Computed values

Formula	Symmetry	System	experimental value	Theory	Remark	Result
KMgBO3	P213	temperature: 300	-	HSE06	-	phonon thermal conductivity in the direction of highest conductivity at 300 K from HSE06 Boltzmann transport calculations 2.24 W m-1 K-1; average lattice thermal conductivity without isotope scattering at 300 K from the Boltzmann transport equation using HSE06 2.26 W m-1 K-1; 4-phonon scattering normalised by total scattering for heat-transporting modes at 300 K (phonon Boltzmann equation, HSE06 hybrid DFT) 11.0 %; κ-weighted median phonon MFP (HSE06, BTE, 300 K) 12.4 nm; κph(300 K) along a from HSE06 Boltzmann transport calculations 2.24 W m-1 K-1; b-axis lattice thermal conductivity at 300 K (HSE06, phonon BTE) 2.24 W m-1 K-1
strontium molybdate	P21/c	temperature: 300	SrMoO4 (I41/a): thermal conductivity 4.04 W/(m K) (in the basal plane, 295 K, quoted from Flournoy and Brixner 1965)	HSE06	-	phonon thermal conductivity in the direction of highest conductivity at 300 K from HSE06 Boltzmann transport calculations 1.05 W m-1 K-1; average lattice thermal conductivity without isotope scattering at 300 K from the Boltzmann transport equation using HSE06 0.89 W m-1 K-1; 4-phonon scattering normalised by total scattering for heat-transporting modes at 300 K (phonon Boltzmann equation, HSE06 hybrid DFT) 16.7 %; κ-weighted median phonon MFP (HSE06, BTE, 300 K) 3.9 nm; κph(300 K) along a from HSE06 Boltzmann transport calculations 0.68 W m-1 K-1; b-axis lattice thermal conductivity at 300 K (HSE06, phonon BTE) 0.93 W m-1 K-1
Li2Cu4TaVS8	P-42m	temperature: 300	-	HSE06	-	phonon thermal conductivity in the direction of highest conductivity at 300 K from HSE06 Boltzmann transport calculations 5.75 W m-1 K-1; average lattice thermal conductivity without isotope scattering at 300 K from the Boltzmann transport equation using HSE06 4.43 W m-1 K-1; 4-phonon scattering normalised by total scattering for heat-transporting modes at 300 K (phonon Boltzmann equation, HSE06 hybrid DFT) 14.1 %; κ-weighted median phonon MFP (HSE06, BTE, 300 K) 59.8 nm; κph(300 K) along a from HSE06 Boltzmann transport calculations 5.75 W m-1 K-1; b-axis lattice thermal conductivity at 300 K (HSE06, phonon BTE) 5.75 W m-1 K-1
BaSr3Ti4O12	I4mm	-	-	HSE06	-	phonon thermal conductivity in the direction of highest conductivity at 300 K from HSE06 Boltzmann transport calculations 4.79 W m-1 K-1
BeGe4O9	P21/m	temperature: 300	-	HSE06	-	phonon thermal conductivity in the direction of highest conductivity at 300 K from HSE06 Boltzmann transport calculations 41.93 W m-1 K-1; average lattice thermal conductivity without isotope scattering at 300 K from the Boltzmann transport equation using HSE06 27.71 W m-1 K-1; 4-phonon scattering normalised by total scattering for heat-transporting modes at 300 K (phonon Boltzmann equation, HSE06 hybrid DFT) 2.4 %; κ-weighted median phonon MFP (HSE06, BTE, 300 K) 85.4 nm; κph(300 K) along a from HSE06 Boltzmann transport calculations 14.76 W m-1 K-1; b-axis lattice thermal conductivity at 300 K (HSE06, phonon BTE) 41.93 W m-1 K-1
BeB2O4	Pc	temperature: 300, grain: 20	-	HSE06	-	phonon thermal conductivity in the direction of highest conductivity at 300 K from HSE06 Boltzmann transport calculations 159.51 W m-1 K-1; average lattice thermal conductivity without isotope scattering at 300 K from the Boltzmann transport equation using HSE06 140.55 W m-1 K-1; 4-phonon scattering normalised by total scattering for heat-transporting modes at 300 K (phonon Boltzmann equation, HSE06 hybrid DFT) 1.3 %; κ-weighted median phonon MFP (HSE06, BTE, 300 K) 235.2 nm; κph(300 K) along a from HSE06 Boltzmann transport calculations 117.29 W m-1 K-1; b-axis lattice thermal conductivity at 300 K (HSE06, phonon BTE) 134.99 W m-1 K-1
PbHfO4	Cmmm	temperature: 300, grain: 20	-	HSE06	-	phonon thermal conductivity in the direction of highest conductivity at 300 K from HSE06 Boltzmann transport calculations 30.60 W m-1 K-1; average lattice thermal conductivity without isotope scattering at 300 K from the Boltzmann transport equation using HSE06 23.07 W m-1 K-1; 4-phonon scattering normalised by total scattering for heat-transporting modes at 300 K (phonon Boltzmann equation, HSE06 hybrid DFT) 4.5 %; κ-weighted median phonon MFP (HSE06, BTE, 300 K) 49.0 nm; κph(300 K) along a from HSE06 Boltzmann transport calculations 20.46 W m-1 K-1; b-axis lattice thermal conductivity at 300 K (HSE06, phonon BTE) 17.84 W m-1 K-1
MoO(SO4)	P4/n	temperature: 300	-	HSE06	-	phonon thermal conductivity in the direction of highest conductivity at 300 K from HSE06 Boltzmann transport calculations 6.94 W m-1 K-1; average lattice thermal conductivity without isotope scattering at 300 K from the Boltzmann transport equation using HSE06 5.78 W m-1 K-1; 4-phonon scattering normalised by total scattering for heat-transporting modes at 300 K (phonon Boltzmann equation, HSE06 hybrid DFT) 11.2 %; κ-weighted median phonon MFP (HSE06, BTE, 300 K) 26.1 nm; κph(300 K) along a from HSE06 Boltzmann transport calculations 6.94 W m-1 K-1; b-axis lattice thermal conductivity at 300 K (HSE06, phonon BTE) 6.94 W m-1 K-1
HfB2O5	P1	temperature: 300	-	HSE06	-	phonon thermal conductivity in the direction of highest conductivity at 300 K from HSE06 Boltzmann transport calculations 23.80 W m-1 K-1; average lattice thermal conductivity without isotope scattering at 300 K from the Boltzmann transport equation using HSE06 21.16 W m-1 K-1; 4-phonon scattering normalised by total scattering for heat-transporting modes at 300 K (phonon Boltzmann equation, HSE06 hybrid DFT) 3.6 %; κ-weighted median phonon MFP (HSE06, BTE, 300 K) 111.5 nm; κph(300 K) along a from HSE06 Boltzmann transport calculations 19.99 W m-1 K-1; b-axis lattice thermal conductivity at 300 K (HSE06, phonon BTE) 21.64 W m-1 K-1
LiGaO2	I-42d	temperature: 300	LiGaO2 (Pna21): thermal conductivity 17 W/(m K) (single crystal, 295 K, 3-omega)	HSE06	-	phonon thermal conductivity in the direction of highest conductivity at 300 K from HSE06 Boltzmann transport calculations 29.88 W m-1 K-1; average lattice thermal conductivity without isotope scattering at 300 K from the Boltzmann transport equation using HSE06 23.06 W m-1 K-1; 4-phonon scattering normalised by total scattering for heat-transporting modes at 300 K (phonon Boltzmann equation, HSE06 hybrid DFT) 3.4 %; κ-weighted median phonon MFP (HSE06, BTE, 300 K) 68.6 nm; κph(300 K) along a from HSE06 Boltzmann transport calculations 18.87 W m-1 K-1; b-axis lattice thermal conductivity at 300 K (HSE06, phonon BTE) 18.87 W m-1 K-1
ThMgAsN	R-3m	temperature: 300	-	HSE06	-	phonon thermal conductivity in the direction of highest conductivity at 300 K from HSE06 Boltzmann transport calculations 8.38 W m-1 K-1; average lattice thermal conductivity without isotope scattering at 300 K from the Boltzmann transport equation using HSE06 7.27 W m-1 K-1; 4-phonon scattering normalised by total scattering for heat-transporting modes at 300 K (phonon Boltzmann equation, HSE06 hybrid DFT) 5.0 %; κ-weighted median phonon MFP (HSE06, BTE, 300 K) 46.0 nm; κph(300 K) along a from HSE06 Boltzmann transport calculations 8.38 W m-1 K-1; b-axis lattice thermal conductivity at 300 K (HSE06, phonon BTE) 8.38 W m-1 K-1
Be2H2Se	I-42d	temperature: 300, grain: 20	-	HSE06	-	phonon thermal conductivity in the direction of highest conductivity at 300 K from HSE06 Boltzmann transport calculations 30.72 W m-1 K-1; average lattice thermal conductivity without isotope scattering at 300 K from the Boltzmann transport equation using HSE06 34.22 W m-1 K-1; 4-phonon scattering normalised by total scattering for heat-transporting modes at 300 K (phonon Boltzmann equation, HSE06 hybrid DFT) 5.5 %; κ-weighted median phonon MFP (HSE06, BTE, 300 K) 203.3 nm; κph(300 K) along a from HSE06 Boltzmann transport calculations 30.72 W m-1 K-1; b-axis lattice thermal conductivity at 300 K (HSE06, phonon BTE) 30.72 W m-1 K-1
Co2FeAu3O6	C2/m	temperature: 300	-	HSE06	without scattering by spins, k-mesh untested	phonon thermal conductivity in the direction of highest conductivity at 300 K from HSE06 Boltzmann transport calculations 34.55 W m-1 K-1; average lattice thermal conductivity without isotope scattering at 300 K from the Boltzmann transport equation using HSE06 27.97 W m-1 K-1; κph(300 K) along a from HSE06 Boltzmann transport calculations 24.81 W m-1 K-1; b-axis lattice thermal conductivity at 300 K (HSE06, phonon BTE) 24.41 W m-1 K-1; component of the lattice thermal conductivity tensor along c at 300 K (DFT-HSE06, BTE) 33.87 W m-1 K-1
w-boron nitride	-	temperature: 300	BN (hexagonal, P63/mmc): thermal conductivity 400 W/(m K) (in the basal plane, 298 K, bulk, approximate)	HSE06	-	phonon thermal conductivity in the direction of highest conductivity at 300 K from HSE06 Boltzmann transport calculations 793.32 W m-1 K-1; average lattice thermal conductivity without isotope scattering at 300 K from the Boltzmann transport equation using HSE06 1472.42 W m-1 K-1; 4-phonon scattering normalised by total scattering for heat-transporting modes at 300 K (phonon Boltzmann equation, HSE06 hybrid DFT) 0.5 %; κ-weighted median phonon MFP (HSE06, BTE, 300 K) 342.7 nm; κph(300 K) along a from HSE06 Boltzmann transport calculations 793.32 W m-1 K-1; b-axis lattice thermal conductivity at 300 K (HSE06, phonon BTE) 793.32 W m-1 K-1
AlGe2P	R3m	temperature: 300	-	HSE06	-	phonon thermal conductivity in the direction of highest conductivity at 300 K from HSE06 Boltzmann transport calculations 55.58 W m-1 K-1; average lattice thermal conductivity without isotope scattering at 300 K from the Boltzmann transport equation using HSE06 55.02 W m-1 K-1; 4-phonon scattering normalised by total scattering for heat-transporting modes at 300 K (phonon Boltzmann equation, HSE06 hybrid DFT) 6.9 %; κ-weighted median phonon MFP (HSE06, BTE, 300 K) 169.6 nm; κph(300 K) along a from HSE06 Boltzmann transport calculations 55.58 W m-1 K-1; b-axis lattice thermal conductivity at 300 K (HSE06, phonon BTE) 55.58 W m-1 K-1
LaZn2PN4	I-42m	-	-	HSE06	-	phonon thermal conductivity in the direction of highest conductivity at 300 K from HSE06 Boltzmann transport calculations 10.00 W m-1 K-1
InGa5N6	R3	-	-	HSE06	-	phonon thermal conductivity in the direction of highest conductivity at 300 K from HSE06 Boltzmann transport calculations 89.02 W m-1 K-1
lanthanum selenite	P-1	temperature: 300	-	HSE06	-	phonon thermal conductivity in the direction of highest conductivity at 300 K from HSE06 Boltzmann transport calculations 1.26 W m-1 K-1; average lattice thermal conductivity without isotope scattering at 300 K from the Boltzmann transport equation using HSE06 1.04 W m-1 K-1; 4-phonon scattering normalised by total scattering for heat-transporting modes at 300 K (phonon Boltzmann equation, HSE06 hybrid DFT) 20.1 %; κ-weighted median phonon MFP (HSE06, BTE, 300 K) 10.5 nm; κph(300 K) along a from HSE06 Boltzmann transport calculations 0.98 W m-1 K-1; b-axis lattice thermal conductivity at 300 K (HSE06, phonon BTE) 1.11 W m-1 K-1
BaMgPdPtO6	P-31m	temperature: 300	-	HSE06	-	phonon thermal conductivity in the direction of highest conductivity at 300 K from HSE06 Boltzmann transport calculations 15.67 W m-1 K-1; average lattice thermal conductivity without isotope scattering at 300 K from the Boltzmann transport equation using HSE06 11.77 W m-1 K-1; 4-phonon scattering normalised by total scattering for heat-transporting modes at 300 K (phonon Boltzmann equation, HSE06 hybrid DFT) 4.0 %; κ-weighted median phonon MFP (HSE06, BTE, 300 K) 26.9 nm; κph(300 K) along a from HSE06 Boltzmann transport calculations 15.67 W m-1 K-1; b-axis lattice thermal conductivity at 300 K (HSE06, phonon BTE) 15.67 W m-1 K-1
alpha-Al2O3	R-3c	temperature: 300, grain: 20	thermal conductivity 0.3 W/(cm K) (corundum, in the basal plane, 298 K)	HSE06	-	phonon thermal conductivity in the direction of highest conductivity at 300 K from HSE06 Boltzmann transport calculations 38.60 W m-1 K-1; average lattice thermal conductivity without isotope scattering at 300 K from the Boltzmann transport equation using HSE06 36.31 W m-1 K-1; 4-phonon scattering normalised by total scattering for heat-transporting modes at 300 K (phonon Boltzmann equation, HSE06 hybrid DFT) 3.0 %; κ-weighted median phonon MFP (HSE06, BTE, 300 K) 50.7 nm; κph(300 K) along a from HSE06 Boltzmann transport calculations 35.09 W m-1 K-1; b-axis lattice thermal conductivity at 300 K (HSE06, phonon BTE) 35.09 W m-1 K-1
BaAu2SnTe4	P-421c	-	-	HSE06	-	phonon thermal conductivity in the direction of highest conductivity at 300 K from HSE06 Boltzmann transport calculations 0.33 W m-1 K-1
YV(BO3)2	R-3	temperature: 300	-	HSE06	without scattering by spins	phonon thermal conductivity in the direction of highest conductivity at 300 K from HSE06 Boltzmann transport calculations 10.83 W m-1 K-1; average lattice thermal conductivity without isotope scattering at 300 K from the Boltzmann transport equation using HSE06 10.49 W m-1 K-1; κph(300 K) along a from HSE06 Boltzmann transport calculations 10.83 W m-1 K-1; b-axis lattice thermal conductivity at 300 K (HSE06, phonon BTE) 10.83 W m-1 K-1; component of the lattice thermal conductivity tensor along c at 300 K (DFT-HSE06, BTE) 9.47 W m-1 K-1
PtSnO4	Cmmm	temperature: 300	-	HSE06	-	phonon thermal conductivity in the direction of highest conductivity at 300 K from HSE06 Boltzmann transport calculations 91.62 W m-1 K-1; average lattice thermal conductivity without isotope scattering at 300 K from the Boltzmann transport equation using HSE06 57.87 W m-1 K-1; 4-phonon scattering normalised by total scattering for heat-transporting modes at 300 K (phonon Boltzmann equation, HSE06 hybrid DFT) 9.3 %; κ-weighted median phonon MFP (HSE06, BTE, 300 K) 95.2 nm; κph(300 K) along a from HSE06 Boltzmann transport calculations 40.40 W m-1 K-1; b-axis lattice thermal conductivity at 300 K (HSE06, phonon BTE) 34.94 W m-1 K-1
HgTe	F-43m	temperature: 300	thermal conductivity 2 W/(m K) (298 K, undoped), thermal conductivity 0.02 W/(cm K)	HSE06	without scattering by electrons	phonon thermal conductivity in the direction of highest conductivity at 300 K from HSE06 Boltzmann transport calculations 2.45 W m-1 K-1; average lattice thermal conductivity without isotope scattering at 300 K from the Boltzmann transport equation using HSE06 2.46 W m-1 K-1; κph(300 K) along a from HSE06 Boltzmann transport calculations 2.45 W m-1 K-1; b-axis lattice thermal conductivity at 300 K (HSE06, phonon BTE) 2.45 W m-1 K-1; component of the lattice thermal conductivity tensor along c at 300 K (DFT-HSE06, BTE) 2.45 W m-1 K-1